Computed values

Q: What does r²SCAN give for Cs2KInH6 (Fm-3m)?
A: The ⟨V_Bader⟩(Cs) is 37.5 Å³, the ⟨V_Bader⟩(K) is 21.2 Å³, the ⟨V_Bader⟩(In) is 17.4 Å³ and the ⟨V_Bader⟩(H) is 13.1 Å³.

Task: estimate the r²SCAN result for intermetallic Ca3LaIn2 (Pmc21).
Answer: La 5d orbital occupancy per atom 2.2, band center ε_5d − E_F of occupied La states -1.18 eV, La 4f orbital occupancy per atom 0.1, band center ε_4f − E_F of occupied La states -0.66 eV, In 5s orbital occupancy per atom 1.5 and band center ε_5s − E_F of occupied In states -5.21 eV

Q: What does r²SCAN give for intermetallic Ba6Ag5Sn (Immm)?
A: The average Bader charge of Ba is 1.15 e, the average Bader charge of Ag is -1.06 e and the average Bader charge of Sn is -1.62 e.

Q: What does r2SCAN+rVV10 give for C6H4N2O6 (P21/c)?
A: The mean atomic volume is 9.6 Å^3/atom.
As measured, it has a volume of 10.29 Å³/atom (293 K, diffraction).

Q: What does r2SCAN+rVV10 give for C11H10O4 (P-1)?
A: The conduction-band effective mass at 13° from the c axis is 11 m0 and the electron effective mass at 22° from the a axis is 22 m0.

Task: estimate the r²SCAN result for intermetallic Hf3Zn2 (P4/mmm).
Answer: formation energy from the elements -0.18 eV/atom

Q: What does HSE06 give for strontium copper niobium oxide (Sr3CuNb2O9) (C2/m)?
A: The maximum magnitude of the atomic-sphere moment μ(Cu) is 0.77 μ_B.

Task: estimate the r²SCAN result for nickel gallium germanide (Ni8GaGe2) (Immm) (remark: metallic, and in good metals electrons carry most of the heat).
Answer: K/G 2.59, longitudinal sound velocity v_L 5.67 km s⁻¹, transverse sound velocity 2.86 km s⁻¹, average sound velocity 3.21 km s⁻¹, Debye characteristic temperature 422 K and lower limit of lattice thermal conductivity 1.2 W/m·K

Q: What does r²SCAN give for MgRhBi2 (P-3m1)?
A: The interband ε_2 at 3 eV is 10 and the interband ε_2 at 5 eV is 7.3.

Q: What does r²SCAN give for calcium gallium vanadium oxide (Ca2GaVO6) (P21/c)?
A: The stiffness coefficient c46 is -0.4 GPa.

Q: What does r²SCAN give for intermetallic TiTa4Ir5 (P4/mmm)?
A: The spectral reflectance R(λ) at 450 nm is 56 %, the spectral reflectance R(λ) at 550 nm is 51 %, the spectral reflectance R(λ) at 633 nm is 46 % and the spectral reflectance R(λ) at 650 nm is 45 %.

Task: estimate the r2SCAN+SOC result for indium aluminum arsenide (In7AlAs8) (F-43m).
Answer: valence-band Δ_SO 0.33 eV, spin-orbit-induced spin splitting in the valence band 0.00 meV and energy separation of the spin-split conduction bands 0.00 meV